DFT results

CaCdLi10 (space group P6/mmm) was studied in LDA, where its mean atomic volume equals 19.8 Å3/atom. Within HSE06, a two-dimensional crystal of GaInS2 (biaxially strained in plane by +0.5%) is found to have a calculated lowest direct bandgap of 3.081 eV. Within PBE, Ag2BaTe4Zr (space group Cmm2) is found to have a calculated lowest direct bandgap of 1.540 eV. cubic perovskite strontium ferrate(IV) (space group Pm-3m) was studied in revPBE, where its net magnetization equals 0.68 μB/atom. When SrFeO3 (Pm-3m) is measured, the saturation moment per atom is 0.7 μB (in a saturating field, 4 K, pulsed-field magnetization along [111]).